Calculated properties

crystal  space group  functional  estimated lowest 4f→5d absorption energy of Ce³⁺ [eV]
BaSi(PO$_{4}$)$_{2}$  C2/m  r2SCAN+U ΔSCF, scaled to measurement  4.05
Gd(CN$_{2}$)F  Cmcm  PBEsol ΔSCF, scaled to measurement  3.71
M-type LuTaO$_{4}$  C2/c  PBEsol ΔSCF, scaled to measurement  3.06
BaZn(BO$_{3}$)F  P-6  r2SCAN+U ΔSCF, scaled to measurement  4.76
Sr$_{2}$PoO  P4/nmm  r2SCAN+U ΔSCF, scaled to measurement  2.44
pyrochlore Lu$_{2}$Sn$_{2}$O$_{7}$  -  r2SCAN+U ΔSCF, scaled to measurement  3.24
KLuMgSe$_{3}$  Cmcm  r2SCAN+U ΔSCF, scaled to measurement  2.66
rhombohedral KNa2GdBr6  R3  r2SCAN+U ΔSCF, scaled to measurement  3.52
hexagonal Gd2O3  P-3m1  r2SCAN+U ΔSCF, scaled to measurement  2.91
Lu$_{6}$Ge$_{4}$O$_{17}$  P2/c  r2SCAN+U ΔSCF, scaled to measurement  3.24
Na3La9O3(BO3)8  P-62m  r2SCAN+U ΔSCF, scaled to measurement  3.20
NaGdGeO$_{4}$  Pnma  r2SCAN+U ΔSCF, scaled to measurement  3.30